DFT results

Task: estimate the HSE06 result for silicon monosulfide (space group Pnma).
Answer: computed band gap 0.00 eV

Q: What does r2SCAN give for ZrNi₄Cd (space group R3̄m)?
A: The computed band gap is 0.00 eV.

Task: estimate the HSE06 result for TlGa₂ClF₆ (space group Cm).
Answer: computed band gap 4.88 eV

Q: What does r²SCAN+rVV10 give for SrP2O4F4 (space group C2/c)?
A: The computed band gap is 6.63 eV.

Q: What does HSE06 give for PbPtBr₆ (space group R3̄)?
A: The computed band gap is 2.06 eV.

Task: estimate the r²SCAN+rVV10 result for manganese bromide (space group Pnnm).
Answer: computed band gap 2.59 eV
Measurements on MnBr2 (P-3m1) find a band gap of 5.1 eV (film, 2 layers, 1.7 K, scanning tunnelling spectroscopy).

Q: What does DD-r²SCANH with spin-orbit coupling give for yttrium borate (space group C222₁)?
A: The computed band gap is 7.75 eV.

Task: estimate the HSE06 result for Ba2YF7 (space group Immm).
Answer: computed band gap 8.57 eV

Q: What does HSEsol give for LaCu(CN₂)S (space group Cmcm)?
A: The computed band gap is 2.01 eV.

Task: estimate the HSE06 result for NaF₂ (space group P1̄).
Answer: computed band gap 4.35 eV

Task: estimate the r²SCAN+rVV10 result for HfZr₂Se₂S₄ (space group P3̄m1).
Answer: computed band gap 0.48 eV

Q: What does HSE06 give for Cs₂LiAlSb₂ (space group Ibam)?
A: The computed band gap is 1.61 eV.

Q: What does HSE06 give for KGd₄O₂N₃ (space group R3̄m)?
A: The computed band gap is 1.14 eV.

Q: What does r2SCAN give for Pd₂ZnAl (space group P4/mmm)?
A: The computed band gap is 0.00 eV.

Task: estimate the DD-r²SCANH with spin-orbit coupling result for LuOI (space group P4/nmm).
Answer: computed band gap 4.89 eV

Q: What does DD-r²SCANH with spin-orbit coupling give for strontium hydroxide (space group Pnma)?
A: The computed band gap is 8.21 eV.

Q: What does DD-r²SCANH with spin-orbit coupling give for TlBa₂SbO₆ (space group R3̄)?
A: The computed band gap is 2.06 eV.

Task: estimate the r2SCAN result for Rb₂GeH₆ (space group Fm3̄m).
Answer: computed band gap 1.57 eV

Task: estimate the HSEsol result for Sr₂SiSe₄ (space group P2₁/m).
Answer: computed band gap 3.04 eV

Q: What does r2SCAN give for Th₂PaO₆ (space group Immm)?
A: The computed band gap is 0.41 eV.

Q: What does r2SCAN give for LiTlO2 (space group P2/m)?
A: The computed band gap is 1.01 eV.

Task: estimate the HSE06 result for KBaPtAs (space group Pnma).
Answer: computed band gap 0.00 eV

Q: What does PBE give for K₃BS₃ (space group P2₁/m)?
A: The computed band gap is 2.71 eV.

Task: estimate the r²SCAN+rVV10 result for CsInSe₂ (space group I4̄m2).
Answer: computed band gap 1.55 eV
When CsInSe2 (phase not stated) is measured, the band gap is 2.81 eV.